DFT results

1. tetragonal Na2UO4 (sodium monouranate) (I4/mmm): r2SCAN unit cell dimension a 4.335 Å, c 11.65 Å, ρ 5.277 g/cm^3, mean NN distance 2.074 Å; vs expt.: Na2UO4 (orthorhombic, Fmmm): density 5.51 g/cm³
2. monoclinic BeCdHg4Zn2Te8 (Cm): HSE06 computed bandgap 0.78 eV
3. La2WO6 (Pmn21): PBEsol static dielectric constant ε_0 21.7
4. trigonal Hf2Ni3CuGa2 (P3m1), uniaxial strain ε = +0.75% along [0001]: r2SCAN electronic DOS in a window of about ±0.2 eV centered on the Fermi energy 0.370 states/eV per atom, ΔE vs. the undeformed cell 0.591 meV/atom, uniaxial stress (tension positive) 1.792 GPa
5. tetragonal Sr2Zn4Ga3Sn (P-4m2), biaxial ε_∥ = +2.4%, (110) plane: optB86b-vdW electronic DOS in a window of about ±0.2 eV centered on the Fermi energy 0.358 states/eV per atom
6. tetragonal PbSnSeTe (P4mm), +3% strain along the [001] axis, no transverse cell relaxation: optPBE-vdW computed bandgap 0.22 eV
7. rhombohedral Po3P2 (R-3m): r2SCAN+D3(BJ) ρ 8.345 g/cm^3, mean NN distance 2.871 Å, unit cell dimension a 4.073 Å, c 28.62 Å, average nearest-neighbor distance at the 6-coordinate P site 2.904 Å
8. monoclinic Ta2Nb7 (C2/m): r2SCAN+rVV10 electronic DOS in a window of about ±0.2 eV centered on the Fermi energy 1.369 states/eV per atom
9. tetragonal Cu4CoAl5 (P4/mmm): r2SCAN electronic DOS in a window of about ±0.2 eV centered on the Fermi energy 0.216 states/eV per atom, degree of spin polarisation around E_F 4.12 %, highest spin magnetic moment among all atomic sites 0.869 μ_B
10. hexagonal YF3 (yttrium fluoride) (P6_3/mmc), fixed PuF3 cell: PBE0-1/3 computed bandgap 11.13 eV
11. orthorhombic Mg3CdF8 (Cmmm), under biaxial strain of +3% in the (100) plane, other dimensions fixed: PBEsol static dielectric constant ε_0 7.0
12. Ba2SrInO (P4/mmm): PBEsol softest optical mode frequency at q = 0 (negative if unstable) 51.15 cm^-1
13. rhombohedral Mg7CuO8 (R-3m): PBEsol E_form -2.51 eV/atom
14. orthorhombic AgCNO (Pnnm): r2SCAN ρ 4.229 g/cm^3, mean NN distance 1.434 Å, unit cell dimension a 6.496 Å, unit cell dimension b 11.15 Å, c 3.250 Å, average distance from the O site to the atoms in its nearest-neighbour shell 1.228 Å
15. orthorhombic CI3F (Pnma): PBEsol+D3(BJ) (remark: doubtful) electron effective mass 1.31 m_0
16. ScRuNiGe2 (I-4m2): SevenNet-0 (machine-learned potential) Hill-averaged shear modulus G_H 19.79 GPa, Hill-averaged Young's modulus 56.44 GPa, C11 139.5 GPa, C12 110.1 GPa, C13 119.7 GPa, C33 198.2 GPa
17. trigonal Co2AuCu2In (P3m1), pressure: 8 GPa: LDA electronic DOS in a window of about ±0.2 eV centered on the Fermi energy 1.080 states/eV per atom, degree of spin polarisation around E_F -54.38 %, highest spin magnetic moment among all atomic sites 0.885 μ_B
18. triclinic NaSeO4 (P-1), fixed NaSO4 cell: r2SCAN computed minimum direct energy gap 4.069 eV
19. cubic ZrFeRhTl (F-43m): RPA@r2SCAN E_form -0.22 eV/atom
20. tetragonal Ba2Mo2NO5 (P4/mmm): PBEsol softest optical mode frequency at q = 0 (negative if unstable) 97.99 cm^-1
21. trigonal Ba2CaS3 (P-3m1): vdW-DF-cx Hill-averaged shear modulus G_H 28.99 GPa, Hill-averaged Young's modulus 72.84 GPa, C11 83.08 GPa, C12 27.74 GPa, C13 36.43 GPa
22. CdGe3C2 (P3m1): PBEsol electronic DOS in a window of about ±0.2 eV centered on the Fermi energy 0.290 states/eV per atom
23. trigonal CoCu4In3 (P3m1): MACE-MPA-0 (machine-learned potential) volume 17.1 Å³ per atom
24. rhombohedral V5W2 (R-3m): r2SCAN unit cell dimension a 4.319 Å, c 18.17 Å, ρ 10.56 g/cm^3, mean NN distance 2.556 Å
25. cubic Ni2CuSn (Fm-3m), uniaxial strain ε = +3% along [110]: PET-OMat-S (machine-learned potential) volume 13.3 Å³ per atom; vs expt.: unstrained Ni2CuSn (Fm-3m): volume 13.05 Å³/atom (diffraction)
26. tetragonal Hf8NiCo3 (P4/mmm): r2SCAN volume 17.8 Å³ per atom
27. Rb2SeI6 (Fm-3m): HSEsol electron effective mass 0.22 m_0
28. Fe4CoPd3 (P4/mmm): HSE06 electronic DOS in a window of about ±0.2 eV centered on the Fermi energy 0.363 states/eV per atom, degree of spin polarisation around E_F -46.37 %, highest spin magnetic moment among all atomic sites 3.487 μ_B
29. InAl3N2As2 (Cmm2): PBEsol unit cell dimension a 6.533 Å, unit cell dimension b 7.658 Å, c 5.369 Å, ρ 4.620 g/cm^3, mean NN distance 2.096 Å
30. monoclinic HfTiGe2O8 (C2/m), fixed HfSnGe2O8 cell: HSE06 computed minimum direct energy gap 2.939 eV
31. orthorhombic WMoIrRh (Pmmm): r2SCAN bulk modulus B_0 325 GPa
32. tetragonal Pb2Cr3As2O2 (I-4m2), biaxial ε_∥ = -2%, (001) plane: PBEsol electronic DOS in a window of about ±0.2 eV centered on the Fermi energy 0.603 states/eV per atom, degree of spin polarisation around E_F 40.62 %, highest spin magnetic moment among all atomic sites 2.650 μ_B, ΔE vs. the undeformed cell 2.128 meV/atom, ⟨σ_∥⟩ (tension positive) -0.637 GPa